Calculated properties

According to DFT-PBE, rock-salt YN has an energy of formation of -1.7 eV per atom. Experiment gives YN (Fm-3m) a formation enthalpy of -71.5 kcal/mol (fcc, 298 K).
At the DFT (r2SCAN) level, tetragonal Mn5Sr2Sb4F2 in P-4m2 shows a magnetisation with spins free to turn of 0.09 T and a net moment per magnetic atom with spins free to turn of 0.49 μB.
According to DFT (r2SCAN), La2Pt in P21/c has a shear modulus of 13 GPa and a Young's modulus of 37 GPa.
According to r2SCAN+rVV10, Mg4HgS5 in C2/m has a density of 4.03 g/cm³ and a cohesive energy of 3.71 eV/atom.
At the r2SCAN+U+rVV10 level, triclinic Na2Ni(SeO4)2·2H2O in P-1 shows a calculated least direct gap of 4.09 eV.
According to DFT (LDA), orthorhombic Al2CsF7 in Cmcm (compare: mixture) has a volume in LDA of 13.35 Å³ per atom and a formation energy in LDA of -3.693 eV per atom.
At the DFT (r2SCAN) level, hexagonal VKH3 in P63/mmc shows a density of 2.12 g/cm³ and a cohesive energy of 2.85 eV/atom.
According to r2SCAN+rVV10, cubic PbO in P213 has a volume of 19 Å³ per atom. When PbO (P4/nmm) is measured, the volume is 19.67 Å³/atom (182 K, diffraction).
At the DFT-PBE level, tetragonal CrCu2O4 in I41/amd shows a volume of 14 Å³ per atom.
At the r2SCAN+rVV10 level, monoclinic Tc2VO8 in C2/m shows a volume of 15 Å³ per atom.
At the DFT (r2SCAN) level, tetragonal Mg4LaSi3 in P4/mmm shows a net moment of 0.0 μB per atom.
At the DFT-PBE level, tetragonal Fe2V in I4/mmm shows a largest atomic moment of 2.10 μB, a magnetisation of 1.06 T, a size of the spin polarisation at Fermi level of 1 % and a lead of parallel spins over the best other order of 50 meV per magnetic atom.